[SevenNet-l3i5+D3(BJ) (machine-learned potential)] orthorhombic Cs3SbO4 (space group Imm2): V/N = 26.4 Å3/atom
[DFT-r2SCAN] orthorhombic V6WPd (space group Fmmm): electronic density of states near the Fermi level (within about 0.4 eV) = 0.883 states/eV per atom
[DFT-PBEsol] Hf5ZrMnMg5 (space group Imm2), on the lattice of Hf5ZrMnZn5: calculated band gap = 0.00 eV
[DFT-HSE06] URhSi5 (space group P4/mmm): E_form = -0.33 eV atom⁻¹
[DFT-r2SCAN] monoclinic RuCuAl4 (space group C2/m), uniaxial strain ∥ [100]: +1.5%: V/N = 13.9 Å3/atom
[DFT-HSE06] tetragonal KNi2Se2 (space group I4/mmm) (remark: doubtful: it relaxed to a cell whose proportions differ from the given one's by over 8%): V/N = 20.5 Å3/atom [measured: volume 20.49 Å³/atom (300 K, diffraction)]
[DFT-r2SCAN] orthorhombic lithium aluminate (space group Aem2): calculated band gap = 4.20 eV
[DFT-r2SCAN] NpNi2Ge2 (space group P4/mmm), +0.5% uniaxial strain along [001]: magnetic moment per atom = 0.01 μB per atom